When a free-standing 2D crystal of 1T-HfS2 (3-layer slab) is calculated with LDA (VWN), the computed E_g is 1.0 eV. Measurements on bulk HfS2 (P-3m1) find a band gap of 2.0 eV (indirect). When the (111) face of Ga3Ti in No. 221 (6.8 Å thick) is calculated with r2SCAN, the computed E_g is 0.0 eV. In the lab, bulk Ga3Ti (tetragonal, I4/mmm) shows a band gap of 0 eV (a metal, no gap). When the (11-20) face of beta-MoSi2 (8.4 Å thick) is calculated with HSE06, the computed E_g is 0.0 eV. We ran PBE+D3(BJ) on the (0001) surface of beta-Sn3N4 in P63/m (3.4 Å film) and found that its computed E_g is 1.2 eV. When bulk Sn3N4 (γ, spinel, Fd-3m) is measured, the band gap is 1.55 eV. When the (100) face of AlGa2N3 in No. 44 (4.7 Å thick) is calculated with PBE+D3(BJ), the computed E_g is 1.3 eV. Experiment gives AlGa2N3 (alloy, P63mc) a band gap of 4.09 eV (film, photoluminescence peak). When the (010) face of AuNiSn8 in No. 21 (5.8 Å thick) is calculated with PBE, the computed E_g is 0.0 eV. When the (11-20) face of CdPbSSe in No. 160 (4.2 Å thick) is calculated with PBE, the computed E_g is 1.7 eV. When a free-standing 2D crystal of S2V is calculated with r2SCAN, the computed E_g is 0.4 eV. When the (010) face of AsGa3NP in No. 8 (7.3 Å thick) is calculated with PBEsol, the computed E_g is 1.5 eV. When TiNbLi2 in P4/mmm is calculated with r2SCAN, the computed E_g is 0.0 eV. We ran HSE06 on the (11-20) face of AlAs2B in No. 160 (16.4 Å thick) and found that its computed E_g is 0.8 eV. We ran PBE on the (010) face of Ir3Rh in No. 12 (8.1 Å thick) and found that its computed E_g is 0.0 eV. We ran HSE06@PBE on the (110) surface of NaNO2 in Imm2 (15.2 Å film) and found that its computed E_g is 4.4 eV. In the lab, bulk NaNO2 (Imm2) shows an optical gap of 3.14 eV (single crystal, 298 K, approximate, optical absorption edge). When the (010) face of ordered Sn0.5Si0.5O2 in No. 65 (13.0 Å thick) is calculated with HSE06@PBE, the computed E_g is 3.1 eV. When the (010) surface of InGa2P3 in Imm2 (5.9 Å film) is calculated with optB88-vdW, the computed E_g is 0.2 eV. We ran GW (G0W0 from PBE) on SrCaF4 in P4/mmm and found that its computed E_g is 10.0 eV. We ran optB86b-vdW on tetragonal SeTl (remark: doubtful: the gap is so narrow that the bands may be crossed or inverted) and found that its computed E_g is 0.1 eV. As measured, it has a band gap of 0.75 eV (tetragonal). We ran r2SCAN on AlInO3 in No. 8 and found that its computed E_g is 2.7 eV. When the (11-20) face of AuCuSn2 in No. 187 (6.5 Å thick) is calculated with PBEsol, the computed E_g is 0.0 eV. When the (11-20) face of AsIn5P2Sb2 in No. 160 (4.4 Å thick) is calculated with PBEsol, the computed E_g is 1.4 eV. We ran PBE on the (111) face of face-centered cubic Ru (15.4 Å thick) and found that its computed E_g is 0.0 eV. As measured, bulk Ru (phase not stated) has a band gap of 0 eV (a metal, no gap). We ran WC on the (001) surface of MoFe2B4 in Immm (18.8 Å film) and found that its computed E_g is 0.0 eV. When the (001) face of Bi2Ca in No. 63 (6.8 Å thick) is calculated with r2SCAN, the computed E_g is 0.0 eV. When bulk Bi2Ca (Cmcm) is measured, the band gap is 0 eV (a metal, no gap). When GeNa2O3 in No. 36 is calculated with PBE0, the computed E_g is 5.4 eV. We ran HSE06 on the (110) face of zinc-blende Si0.5Ge0.5 (film thickness: 4.0 Å, termination: H) and found that its computed E_g is 2.9 eV. Experiment gives Si0.5Ge0.5 (alloy, amorphous) an optical gap of 1.43 eV (film, hydrogenated a-Si,Ge:H, about 50 at.% Ge, magnetron sputtered, Tauc plot). When the (10-10) face of Mg5Pb in No. 189 (4.8 Å thick) is calculated with LDA, the computed E_g is 0.0 eV. We ran PBEsol on HfMg2O6Zr in No. 146 and found that its computed E_g is 4.7 eV. We ran r2SCAN on BGaNP in No. 156 and found that its computed E_g is 0.7 eV. We ran GW (G0W0 from PBE) on ordered AlAs0.5P0.5 in No. 115 and found that its computed E_g is 1.8 eV. We ran PBEsol on NaNbO3 in No. 161 and found that its computed E_g is 2.6 eV. When NaNbO3 (orthorhombic perovskite, Pbcm) is measured, the band gap is 3.45 eV. When a free-standing 2D crystal of HfSTe is calculated with HSE06, the computed E_g is 0.3 eV. We ran LDA on the (110) face of zinc-blende GaN (6.4 Å thick) and found that its computed E_g is 1.6 eV. Measurements on bulk GaN (zincblende, F-43m) find a band gap of 3.3 eV (0 K).